Formula & Symmetry & Theory & Result & experimental value \\
\hline
rock-salt PbTe & Fm-3m & r2SCAN meta-GGA & shear modulus (Hill average) 26.60 GPa; Young's modulus (Hill average) 66.33 GPa; elastic constant C11 117.3 GPa; elastic constant C12 6.85 GPa; elastic constant C44 15.53 GPa; Poisson's ratio (Hill average) 0.247 & shear modulus = 21.1 GPa (300 K, from measured sound speeds, ultrasonic pulse-echo), Young's modulus = 58 GPa, C11 = 107.95 GPa (altaite, 298 K), C12 = 7.7 GPa (300 K), C44 = 13.43 GPa (single crystal, 303.2 K), Poisson's ratio = 0.27 (cubic, polycrystal, 293 K, isotropic average from single-crystal data) \\
rock salt MgSe & Fm-3m & DFT (PBEsol) & shear modulus (Hill average) 44.38 GPa; Young's modulus (Hill average) 108.5 GPa; elastic constant C11 127.3 GPa; elastic constant C12 33.97 GPa; elastic constant C44 42.92 GPa & - \\
zinc blende GaP & - & PET-OMAD-S (machine-learned potential) & shear modulus (Hill average) 45.00 GPa; Young's modulus (Hill average) 113.3 GPa; elastic constant C11 118.9 GPa; elastic constant C12 58.17 GPa; elastic constant C44 58.56 GPa; Poisson's ratio (Hill average) 0.259 & shear modulus = 56 GPa (polycrystal, 298 K), Young's modulus = 140 GPa, C11 = 140.5 GPa (298 K), C12 = 62 GPa, C44 = 70.33 GPa (single crystal, 300 K), Poisson's ratio = 0.244 (isotropic average of measured elastic constants) \\
intermetallic TaRuRhCu & P4mm & PET-OMat-S (machine-learned potential) & shear modulus (Hill average) 79.08 GPa; Young's modulus (Hill average) 211.4 GPa; elastic constant C11 283.5 GPa; elastic constant C12 211.7 GPa; elastic constant C13 151.9 GPa; elastic constant C33 344.1 GPa & - \\